Simulation summary

| Compound | Space group | Method | Result | experimental value |
|---|---|---|---|---|
| monoclinic CaMg9Pd3 | C2/m | DFT-r2SCAN | volume-normalized absorption cross section of a small nanosphere in water (400–700 nm) 29 μm²/μm³; volume-normalized absorption cross section of a small nanosphere in water (700–1350 nm) 2.4 μm²/μm³ | - |
| monoclinic NiO4W | C2/m | r2SCAN+U | Curie point temperature 8.4 K; TMF 16 K; paramagnetic Curie–Weiss temperature 16 K; magnon bandwidth W 7.9 meV; spin wave stiffness D 7.6 meV Å²; micromagnetic exchange stiffness 0.08 pJ/m | NiO4W (P2/c): Curie-Weiss temperature = -91 K (along c, by magnetic susceptibility, on a single crystal) |
| Hf2TiAlN | P4/mmm | DFT-r2SCAN | volume-normalized absorption cross section of a small nanosphere in water (400–700 nm) 11 μm²/μm³; volume-normalized absorption cross section of a small nanosphere in water (700–1350 nm) 6.0 μm²/μm³ | - |
| hexagonal Au3Ba2Zn6 | P-62m | DFT-r2SCAN | average Bader volume of Ba 25.6 Å^3; average Bader volume of Au 28.1 Å^3; average Bader volume of Zn 18.1 Å^3 | - |